{"formula": "C2HCl5", "sg": "P2_1/c, monoclinic", "xc": "r2SCAN+rVV10", "formation energy [eV per atom]": -0.32}
{"formula": "Mg5SeS4", "sg": "I4/mmm, tetragonal", "xc": "r2SCAN+rVV10", "formation energy [eV per atom]": -1.64}
{"formula": "titanium tin oxide (Ti3Sn7O20)", "sg": "Cmmm, orthorhombic", "xc": "r2SCAN+rVV10", "formation energy [eV per atom]": -2.35}
{"formula": "full-Heusler Co2MnSn", "expt.": "formation enthalpy -62.41 kJ/mol (powder, 298 K, high-temperature direct synthesis calorimetry)", "xc": "DFT-r2SCAN", "formation energy [eV per atom]": -0.13}
{"formula": "Zr2BN", "sg": "I4_1/amd, tetragonal", "xc": "DFT-r2SCAN", "formation energy [eV per atom]": -1.33}
{"formula": "Er2OsCd", "sg": "P4/mmm", "xc": "r2SCAN+rVV10", "formation energy [eV per atom]": -0.41}
{"formula": "MnP-type nickel monogermanide", "xc": "DFT-r2SCAN", "formation energy [eV per atom]": -0.26}
{"formula": "Ba3La8SbF32", "sg": "P1, triclinic", "xc": "PBE0", "formation energy [eV per atom]": -4.11}
{"formula": "Sb4Te2Se", "sg": "R-3m, rhombohedral", "xc": "r2SCAN+rVV10", "formation energy [eV per atom]": -0.14}
{"formula": "Ga", "sg": "Fm-3m", "xc": "DFT-r2SCAN", "formation energy [eV per atom]": 0.14}
{"formula": "BaCdAs2O7", "sg": "P-1, triclinic", "xc": "r2SCAN+rVV10", "formation energy [eV per atom]": -1.92}
{"formula": "Ta6OsPt", "sg": "Pm-3", "xc": "DFT-r2SCAN", "formation energy [eV per atom]": -0.44}